Computed values

| Formula | Symmetry | System | Functional | Remark | Result | experiment |
|---|---|---|---|---|---|---|
| orthorhombic F₇InLaLu | Amm2, No. 38 | - | r²SCAN | - | effective mass of electrons 1.08 m0 | - |
| trigonal Ag₂KNaSe₂ | P3̄m1, No. 164 | - | M05-2X | - | calculated bandgap 3.5 eV | - |
| VCrPt4 | Pmmm | -1.5% uniaxial strain along [010] | r²SCAN | doubtful | lowest ω_opt(Γ) (< 0 if imaginary) 65.99 cm^-1 | - |
| orthorhombic IrNi | Pmmn, No. 59 | - | HSE | - | bulk modulus B0 291 GPa | - |
| WRu2 | P63/mmc | - | r²SCAN | - | atomic volume 14 Å³/atom | - |
| NiAs-type CuSn | - | biaxially strained by -2.4% in the (101̄0) plane | GGA-PBEsol | - | atomic volume 18 Å³/atom | unstrained CuSn (P63/mmc): volume 19.33 Å³/atom (diffraction) |
| MgZnO2 | P-6m2 | at 8 GPa | r²SCAN | - | lattice parameter a 3.418 Å; cell length c 4.204 Å; mass per unit volume 4.752 g/cm3; ⟨dNN⟩ 1.973 Å; shortest O–neighbor distance in the first coordination shell 1.973 Å; first-shell O bond distance (max.) 2.102 Å | - |
| L12 NiPt₃ | - | - | r²SCAN | - | atomic volume 14 Å³/atom | - |
| In2AlAs2Sb | I-4m2 | at 6 GPa | vdW-DF-cx | - | calculated minimum direct band gap 0.359 eV | - |
| rhombohedral Al₂As₅B₂Ga | R3m, No. 160 | - | r²SCAN | - | atomic volume 19 Å³/atom | - |
| cubic InPdZr₆ | Pm3̄, No. 200 | - | HSE | - | atomic volume 21 Å³/atom | - |
| rhombohedral Al₄As₄SZn | R3m, No. 160 | biaxially strained by +2.4% in the (0001) plane | GGA-PBEsol | without LO-TO splitting | highest optical phonon frequency at Γ 436 cm^-1 | - |